GFN1-xTB (tight binding) gives B2AsP (P-4m2) (4 + 4 superlattice) an average volume per atom of 12.5 Å³ per atom. DFT-r2SCAN gives MnZnMo2O8 (P2) (1/1 superlattice) a net magnetization of 0.42 μB/atom. PBEsol+DMFT gives Au3PdIn (P3m1) a largest long-lived d-shell local moment in the paramagnetic state of 0.011 μB, a maximum instantaneous local moment of a d shell of 0.646 μB and an effective mass enhancement of 1.009. optB88-vdW gives LaRuIrAsSi (P4mm) (2/2 superlattice) (remark: doubtful: it includes the strain energy of another functional's geometry) a formation energy from the elements of -0.75 eV/atom. rMGGAC predicts that Rb6TeSe5 (P31m) has a median energy of optical transitions of 6.881 eV. DFT-PBEsol gives CsTmO2 (R-3m) a formation energy from the elements of -2.51 eV/atom. DFT-HSE06 predicts that MgCdTeSe (P4mm) (2/2 superlattice) has an electronic DOS in a window of about ±0.4 eV centered on the Fermi energy of 0.073 states/eV per atom. DFT-r2SCAN gives MoWPt4Pd4 (P21/m) (2/2 superlattice) an electronic DOS in a window of about ±0.4 eV centered on the Fermi energy of 0.735 states/eV per atom. LDA (VWN) predicts that TiAg (Pmma) has an electronic DOS in a window of about ±0.4 eV centered on the Fermi energy of 1.355 states/eV per atom and a spin polarization P close to the Fermi level of -1.08 %. DFT-PBEsol gives NbMnNi2 (I4/mmm) a formation energy from the elements of -0.18 eV/atom. rMS-RPBEl gives HfCu3 (Pm-3m) an electronic DOS in a window of about ±0.4 eV centered on the Fermi energy of 0.949 states/eV per atom. PET-OMAD-S (machine-learned potential) predicts that ZrPd2Zn (P63/mmc) has a Voigt–Reuss–Hill shear modulus of 41.89 GPa, an aggregate Young's modulus Y (VRH) of 114.5 GPa, an elastic stiffness c11 of 206.7 GPa, an elastic stiffness c12 of 120.0 GPa, an elastic stiffness c13 of 98.78 GPa and an elastic stiffness c33 of 240.6 GPa. DFT-HSE06 gives SiGeO4 (I-4) (3/3 superlattice) a hole effective mass (harmonic mean over directions) of 4.536 m_e. DFT-PBEsol gives Zr2Fe7 (C2/m) a cell length a of 4.768 angstrom, a b-axis lattice constant of 8.263 angstrom, a length of lattice vector c of 6.203 angstrom, a density of 8.055 g/cc, a mean nearest-neighbour distance of 2.499 angstrom and a β (conventional cell) of 104.7 °. DFT-PBEsol predicts that LaCuO3 (R-3c) has an average volume per atom of 11.3 Å³ per atom. In experiments on it, the volume is 11.54 Å³/atom (diffraction). DFT (LDA) gives Fe2Ga (P-3m1) an electronic DOS in a window of about ±0.4 eV centered on the Fermi energy of 0.652 states/eV per atom, a spin polarization P close to the Fermi level of -19.78 %, a largest atomic spin magnetic moment of 2.092 μB, a MCA energy (positive for easy-axis anisotropy) of -0.052 meV/atom, a magnetocrystalline anisotropy energy density (positive for an easy axis) of -0.731 MJ/m³ and a mL (most magnetic element) of 0.044 μB. MACE-MPA-0 (machine-learned potential) predicts that Mg4NiPdAl2 (P-6m2) (1/1 superlattice) has a formation energy from the elements of -0.35 eV/atom. DFT-r2SCAN predicts that Mg2Si (Fm-3m) has a longitudinal sound velocity vl (polycrystalline) of 7.962 km/s, a S-wave velocity of the polycrystalline material of 5.064 km/s and a ΘD (elastic) of 598.8 K. When it is measured, the Debye temperature is 570 K (from elastic constants, resonant ultrasound). DFT-PBEsol predicts that Ta2Zr2In2AlGa (P4mm) (1/1 superlattice) has a bulk modulus B0 of 130 GPa. WC gives Cu3Al (Pmmn) an electronic DOS in a window of about ±0.4 eV centered on the Fermi energy of 0.308 states/eV per atom. DFT-PBEsol gives InCrFCl2 (P4/mmm) an electronic DOS in a window of about ±0.4 eV centered on the Fermi energy of 0.171 states/eV per atom, a spin polarization P close to the Fermi level of 98.81 %, a Voigt–Reuss–Hill shear modulus of 22.87 GPa, an aggregate Young's modulus Y (VRH) of 60.05 GPa, an elastic stiffness c11 of 83.98 GPa and an elastic stiffness c12 of 28.47 GPa. DFT-r2SCAN gives Ag2AlGaO4 (P-3m1) (3/3 superlattice) an average volume per atom of 11.5 Å³ per atom. PBEsol+DMFT gives Cr2C (I4/mcm) a largest long-lived d-shell local moment in the paramagnetic state of 0.207 μB, a maximum instantaneous local moment of a d shell of 1.887 μB and an effective mass enhancement of 1.249. PBEsol+DMFT gives Ta4MoWFe2 (P4/mmm) (2/2 superlattice) a largest long-lived d-shell local moment in the paramagnetic state of 0.486 μB, a maximum instantaneous local moment of a d shell of 1.782 μB and an effective mass enhancement of 1.376. PET-MAD-S 1.6 (machine-learned potential) gives GeSe2 (I-42d) a formation energy from the elements of -0.31 eV/atom. In experiments on GeSe2 (P21/c), the formation enthalpy is -102 kJ/mol (by combustion calorimetry in fluorine). DFT-r2SCAN gives SrCo2Ga (Pmmn) an average volume per atom of 20.3 Å³ per atom. SCAN predicts that PtWSe4 (R-3m) (2/2 superlattice) has an electronic DOS in a window of about ±0.4 eV centered on the Fermi energy of 0.297 states/eV per atom. PET-OMAD-S (machine-learned potential) gives InAg3Sb (Pmmn) a formation energy from the elements of 0.02 eV/atom. DFT-PBEsol predicts that SrEu2Bi2 (P-3m1) has an electronic DOS in a window of about ±0.4 eV centered on the Fermi energy of 3.174 states/eV per atom, a spin polarization P close to the Fermi level of 98.20 % and a largest atomic spin magnetic moment of 6.632 μB. DFT-HSE06 predicts that Fe4Ti2SiGe (P4/mmm) (1/1 superlattice) has an average volume per atom of 11.4 Å³ per atom. r²SCAN+rVV10 gives Sn2SeS (P-1) (4 + 4 superlattice) an average distance from Se to its 5 nearest neighbors of 2.988 angstrom. DFT-r2SCAN predicts that AgPtB (P-6m2) (2 + 2 superlattice) has an electronic DOS in a window of about ±0.4 eV centered on the Fermi energy of 0.276 states/eV per atom.